First-principles data

GeSi4C4Sn (space group R3m) | SevenNet-0 (machine-learned potential) | volume 13.4 Å³/atom
ScAl2N3 (space group Immm) | GGA-PBEsol | volume 9.4 Å³/atom
Rb2PdTe2 (space group Immm), -1.5% biaxial strain in the (001) plane | GGA-PBE | volume 36.3 Å³/atom
HfSiO4 (hafnium orthosilicate) (space group F-43m), +2% biaxial strain in the (001) plane | SevenNet-l3i5 (machine-learned potential) | volume 23.6 Å³/atom; vs experiment: unstrained HfSiO4 (I41/amd): volume = 10.73 Å³/atom (diffraction)